chalcopyrite LiGaTe2 in I-42d
functional: HSE
HSE06 Raman shift of the most intense line above 50 cm⁻¹: 119 cm-1
HSE06 differential Raman cross section per unit volume of the most intense peak above 50 cm⁻¹: 1830.9 10⁻⁹ per cm and steradian
HSE06-calculated total Raman efficiency S_tot for shifts above 50 cm⁻¹ without LO lines: 4134.9 10⁻⁹ per cm and steradian
fraction of the total integrated Raman intensity in the strongest peak (HSE06): 44 %
ω_max(Γ) in HSE06 without LO-TO splitting: 308 cm-1
experimental value: highest zone-centre phonon 340 cm⁻¹ (Raman and infrared spectra)

orthorhombic Cr1 Cu1 O4 in No. 63
functional: HSE
HSE06 Raman shift of the most intense line above 50 cm⁻¹: 1065 cm-1
HSE06 differential Raman cross section per unit volume of the most intense peak above 50 cm⁻¹: 428.4 10⁻⁹ per cm and steradian
HSE06-calculated total Raman efficiency S_tot for shifts above 50 cm⁻¹ without LO lines: 1651.3 10⁻⁹ per cm and steradian
fraction of the total integrated Raman intensity in the strongest peak (HSE06): 26 %
ω_max(Γ) in HSE06 without LO-TO splitting: 1079 cm-1

orthorhombic Er4 O4 S3 in No. 38
functional: HSE
HSE06 Raman shift of the most intense line above 50 cm⁻¹: 444 cm-1
HSE06 differential Raman cross section per unit volume of the most intense peak above 50 cm⁻¹: 9865.8 10⁻⁹ per cm and steradian
HSE06-calculated total Raman efficiency S_tot for shifts above 50 cm⁻¹ without LO lines: 11845.6 10⁻⁹ per cm and steradian
fraction of the total integrated Raman intensity in the strongest peak (HSE06): 83 %
ω_max(Γ) in HSE06 without LO-TO splitting: 579 cm-1

orthorhombic Al2 In1 N3 in No. 36
functional: HSE
remark: with a line 82% as strong at 444 cm⁻¹
HSE06 Raman shift of the most intense line above 50 cm⁻¹: 564 cm-1